First-principles data

crystal & space group & case & theory & result & observed \\
\hline
Cu2S & P43212 & - & PBEsol & mh* (harmonic average over directions) 0.959 m0 & Cu2S (γ): hole mass = 3 m_e (optical) \\
VTaO5 & P21/m, #11 & +1% uniaxial strain along [100] & PBE & mh* (harmonic average over directions) 2.456 m0 & - \\
WMoS2Se2 & P-6m2, #187 & - & r2SCAN & mh* (harmonic average over directions) 0.718 m0 & - \\
AlGaSc2O6 & P-6m2, #187 & -2.25% uniaxial strain along [1-100], other dimensions held & SCAN & mh* (harmonic average over directions) 1.194 m0 & - \\
AlYIn2N4 & Pm, #6 & - & PBEsol & mh* (harmonic average over directions) 1.525 m0 & - \\
Ga4Se3S & P3m1, #156 & +2% uniaxial strain along [1-100] & PBE+D3(BJ) & mh* (harmonic average over directions) 0.226 m0; ΔE vs. the undeformed cell 2.340 meV atom⁻¹; axial stress under uniaxial loading (tensile positive) 1.687 GPa & - \\
YSeH & P-6m2 & +0.5% biaxial strain in the (0001) plane & revPBE & mh* (harmonic average over directions) 0.226 m0; ΔE vs. the undeformed cell 0.312 meV atom⁻¹; mean biaxial stress (tension positive) 0.958 GPa & - \\
orthorhombic germanium(II) sulfide & Pnma, #62 & - & PBEsol & mh* (harmonic average over directions) 0.527 m0 & hole mass = 2.44 m_e (orthorhombic layered, along c, 77 K, ARPES) \\
chalcopyrite silver aluminum ditelluride & - & - & PBE+SOC & mh* (harmonic average over directions) 0.181 m0 & - \\
SiC (carborundum) & P3m1, #156 & +3% uniaxial strain along [0001] & PBEsol & mh* (harmonic average over directions) 0.602 m0; ΔE vs. the undeformed cell 15.01 meV atom⁻¹; axial stress under uniaxial loading (tensile positive) 15.22 GPa & unstrained SiC (6H, P63mc): hole mass = 1 m_e (single overall value) \\
Al3GaAs3Sb & Cm, #8 & - & LDA & mh* (harmonic average over directions) 0.179 m0 & - \\
Sn3GeO8 & C2/m & -2.4% uniaxial strain along [010] & PBE & mh* (harmonic average over directions) 1.484 m0 & - \\